DFT results

crystal, symmetry, case, measured, functional, formation enthalpy [eV/atom]
NaLaS2, R-3m, -, -, r²SCAN+rVV10, -2.13
rhombohedral Ti2HgSrO6, R3, -, -, DFT (r2SCAN), -2.76
orthorhombic CuCa2O3, Immm, -, -, rev-vdW-DF2, -2.37
La3O4Cl, P4/mmm, -, -, DFT (r2SCAN), -3.56
Cs2Ag3I7, Pm, -, -, r²SCAN+rVV10, -0.72
tetragonal Pt4RbSi4, I4/m, -, -, DFT (r2SCAN), -0.72
orthorhombic Rb2Po2O5, Imm2, -, -, DFT (r2SCAN), -1.29
trigonal NbTi6C, P-3m1, -, -, DFT (r2SCAN), -0.18
tetragonal AlOs2Y2, P4/mbm, spin-restricted, -, DFT (r2SCAN), -0.29
VSiB, Pnma, -, -, DFT (r2SCAN), -0.35
Ca5Ga3, I4/mcm, -, -, DFT (r2SCAN), -0.43
orthorhombic AgLaSiS4, Ama2, -, -, r²SCAN+rVV10, -1.32
hexagonal MgLiSb, P63mc, -, -, r²SCAN+rVV10, -0.61
rhombohedral ZnIn2S4, R3m, -, -, r²SCAN+rVV10, -0.76
monoclinic CrHg2O4, P2/c, -, -, r²SCAN+rVV10, -1.21
orthorhombic NbLi3O4, Cmcm, -, -, DFT (r2SCAN), -2.59
tetragonal Al2Zn4CaGe2, P4/mmm, -, -, DFT (r2SCAN), -0.15
trigonal Sb2SiS3F4, P31m, -, -, r²SCAN+rVV10, -1.81
rhombohedral ordered GeTe0.75Se0.25, R3m, -, -, r²SCAN+rVV10, -0.07
tetragonal ordered Hg0.5Zn0.5Cl2, P-42c, -, -, HSE06+D3, -1.04
monoclinic ULiSiO5, Cc, -, -, DFT (r2SCAN), -3.13
β-HgCu2I4, -, -, -, r²SCAN+D4, -0.25
triclinic Li2SeCl6, P1, -, -, r²SCAN+rVV10, -1.20
ScIrBi, F-43m, -, -, DFT (PBEsol), -0.59
trigonal Nb2ZnBa3O9, P-3m1, -, -, DFT (r2SCAN), -3.02
trigonal Zr2Li3NaN4, P3m1, -, -, DFT (r2SCAN), -1.18
cubic Os2VTi, Fm-3m, -, -, DFT (PBE), -0.44
RbF2, C2/m, -, -, r²SCAN+rVV10, -2.03
orthorhombic InOF, Pmn21, -, -, r²SCAN+rVV10, -2.27
hexagonal PtBaSi, P63/mmc, -, -, DFT (r2SCAN), -0.90
rhombohedral YLiS2, R-3m, -, -, r²SCAN+rVV10, -2.14
CsCl-type RhHf, -, -, formation enthalpy -191.6 kJ/mol (experimental value quoted from Topor and Kleppa), DFT (r2SCAN), -0.88